Measurements on Ag2SeO4 (Fddd) find a volume of 14.60 Å³/atom (diffraction). At the r2SCAN+rVV10 level, Ag2SeO4 (Fddd) shows a cell volume per atom of 14 Å³/atom.
At the r2SCAN meta-GGA level, RhTiSi (Pnma) shows a ρ of 6.91 g/cc, a formation energy ΔE_cp relative to the most competing phases of -87 meV per atom, a cohesive energy of the solid of 5.96 eV/atom and an electronic DOS g(E_F) of 0.84 per eV per atom.
In the lab, WFeO4 (P2/c) shows a highest zone-centre phonon of 875 cm⁻¹ (Raman). According to harmonic phonons in HSE06 (with PBEsol+U's Born charges), WFeO4 (P-1) (element: O) has a HSE06 frequency of the softest zone-centre optic mode (negative when imaginary) of 94 cm^-1, an ω_max(Γ) (HSE06, no LO-TO splitting) of 913 cm^-1, a phonon ω_min over cell-doubling q (HSE06, < 0 if imaginary) of 54 cm^-1, a HSE06 most negative phonon frequency (0 if no imaginary modes) of 0 cm^-1, a phonon ω_max (HSE06) of 929 cm^-1 and an average phonon frequency (HSE06) of 381 cm^-1.
According to r2SCAN meta-GGA, Al2Y5O2 (Imma) has a cell volume per atom of 23 Å³/atom.
At the r2SCAN meta-GGA level, the (104) face of Ag3Sc5 (P4/mmm) shows a surface energy σ of 1.2 J/m².
At the r2SCANh level, SnZn2SiAs4 (I-4) shows a computed E_gap of 1.5 eV.
According to r2SCAN+DMFT at 600 K with a fixed double counting, FeV3Zr2 (R-3m) has a DMFT-calculated visible light transmission (VLT) through a 10 nm metal layer of 16 %, a PM-phase bandgap E_g in the DMFT calculation of optical spectra of 0.0 eV, a ∫σ_DMFT(ω)dω/∫σ_band(ω)dω for ħω below 0.5 eV of 93 %, an α_DMFT(λ = 5000 nm) of 29.3 per μm, a DMFT-calculated reflectivity R at λ = 5000 nm of 86 % and a share of incident solar energy absorbed by a flat surface in DMFT of 34.2 %.
At the r2SCAN meta-GGA level, the (110) face of ZnO (F-43m) shows a surface energy σ of 1.1 J/m².
According to r2SCAN meta-GGA, the (21-30) face of Bi2FeZr6 (P-62m) has a surface energy σ of 1.3 J/m².
At the r2SCAN+rVV10 level, the (11-22) face of ErHSe (P-6m2) (remark: 4f levels left out) shows an ionization energy of 5.0 eV.
According to r2SCAN+rVV10, wolframite NbInO4 has a formation energy from the elements of -2.6 eV/atom.
At the r2SCAN meta-GGA level, La4N3F (Cmmm) shows a B_0 of 117 GPa.
According to r2SCAN meta-GGA, the (102) face of PtY4Te (Pnma) (remark: perhaps lowered by a distortion) has a surface energy σ of 0.8 J/m².
At the r2SCAN meta-GGA level, In2GeTe (I-42d) shows a highest principal lattice thermal conductivity (LTC) at 300 K from an r2SCAN phonon BTE calculation of 5.71 W/m-K.
According to Boltzmann equation in the hybrid HSE06, with Se's mass set to 32.1, ZnSe (P6_3mc) (temperature: 300, mass of: Se, mass: 32.1) has a ⟨κ_l⟩ (300 K, BTE, HSE06, one element assigned a different mass) of 24.21 W/m-K, a phonon thermal conductivity κ_ph in the best heat-conducting direction at 300 K from HSE06 Boltzmann transport, with the mass of one atomic species altered of 26.27 W/m-K, a lattice thermal conductivity along the least conductive direction at 300 K (BTE, HSE06, atomic mass of one element changed) of 20.08 W/m-K, a HSE06 BTE anisotropy factor of κ_lat (max/min over directions) at T = 300 K with the mass of one atomic species changed of 1.31, a HSE06-BTE mean phonon thermal conductivity κ_ph at 300 K with no isotope disorder and the mass of one element substituted of 26.74 W/m-K and an average phonon linewidth-to-frequency ratio at 300 K from the HSE06 Boltzmann transport equation with the mass of one element altered of 1.83 %.
According to r2SCAN+rVV10, IrSrBa2 (Immm) has a B_0 of 15 GPa.
According to r2SCAN meta-GGA, W3TiN4 (Pm-3m) has a net magnetic moment μ of 0.0 μB per atom.
According to r2SCAN+rVV10, WC-type ZrTe has a plasma frequency ω_p along a of 0.92 eV, an unscreened plasma frequency along b of 0.92 eV, an ω_p,c of 1.15 eV and a maximum directional plasma frequency ω_p,max of 1.15 eV.
At the r2SCAN meta-GGA level, the (20-21) face of Y3GeN2 (P6_3/mmc) shows a surface energy σ of 1.3 J/m².
When TaNaO3 (Pnma) is measured, the band gap is 4.0 eV (perovskite, powder, diffuse reflectance). According to G0W0 from r2SCAN, orthorhombic perovskite TaNaO3 (Pnma) (against: water) has a bandgap calculated with G0W0 of 4.62 eV.
According to r2SCAN meta-GGA, CaSi6N8 (Imm2) has a ρ of 3.03 g/cc, a formation energy ΔE_cp relative to the most competing phases of 43 meV per atom and a cohesive energy of the solid of 5.82 eV/atom.
According to r2SCAN meta-GGA, GdB2C2 (P4/mbm) has a cell volume per atom of 10 Å³/atom.
At the GGA-PBEsol level, the (20-25) face of Al3NiZr2 (R-3m) (without spin polarization) shows a work function Φ of 4.0 eV.
At the the RPA on the rivals' mixture (on r2SCAN's orbitals) level, Sc2GeSe (R-3m) shows an energy above the mixture of competing phases (RPA) of 5 meV per atom.